Computed values

Crystal & Symmetry & System & Functional & Calculated E$_g$ [eV] & measured \\
\hline
O$_4$SnZr & Cmmm, No. 65 & at 8 gigapascals & AK13 & 3.38 & - \\
NbNiPt & C2/c & - & HSEsol & 0.00 & - \\
ordered BeSn$_{0.5}$Ge$_{0.5}$PAs & C2, No. 5 & - & r2SCAN+rVV10 & 0.92 & - \\
AsCaCs & P4/nmm, No. 129 & - & DD-r2SCANH & 2.68 & - \\
AgAlS$_2$ & P3m1, No. 156 & +2.25% [0001]/[11$\bar{2}$0] shear strain & PBEsol+D3(BJ) & 1.75 & unstrained AgAlS2 (chalcopyrite, I-42d): band gap = 3.13 eV \\
Pd$_2$ScZn & P4/mmm, No. 123 & - & DFT (PBEsol) & 0.00 & - \\
S$_8$SnTi$_2$Zr & P2/m, No. 10 & (001) biaxial strain, ε$_∥$ = +1.5%, ε$_⊥$ = 0 & HSE06+D3(BJ) & 0.66 & - \\
WC-type NNb & P$\bar{6}$m2, No. 187 & at 5 gigapascals & MN12-SX & 0.00 & NNb (phase not stated) at ambient pressure: band gap = 0 eV (a metal, no gap) \\
Mg2ZnC3N6 & C2/m & - & HSEsol & 4.32 & - \\
Br$_2$Hg & P3m1, No. 156 & - & DD-RSH-CAM & 3.51 & Br2Hg (Cmc21): band gap = 3.3 eV \\
STi$_2$Y & R3m, No. 160 & - & HSEsol & 0.00 & - \\
CCaNi & P4$_2$/mmc, No. 131 & - & hybrid DFT (HSE06) & 0.00 & - \\
CrW$_3$ & Pm$\bar{3}$n, No. 223 & - & hybrid DFT (HSE06) & 0.00 & - \\
NPSe & P3$_2$, No. 145 & - & r2SCAN+D4 & 2.04 & - \\
CuAu-I ordered In$_{0.5}$Ga$_{0.5}$As & P$\bar{4}$m2, No. 115 & - & hybrid DFT (HSE06) & 0.67 & In0.5Ga0.5As (alloy, F-43m): band gap = 0.72 eV (polycrystal, 300 K, direct, n = 5e16 to 2.5e18 cm-3, photoconductivity) \\
AgZn$_2$Zr$_3$ & P4mm, No. 99 & - & DFT (r2SCAN) & 0.00 & - \\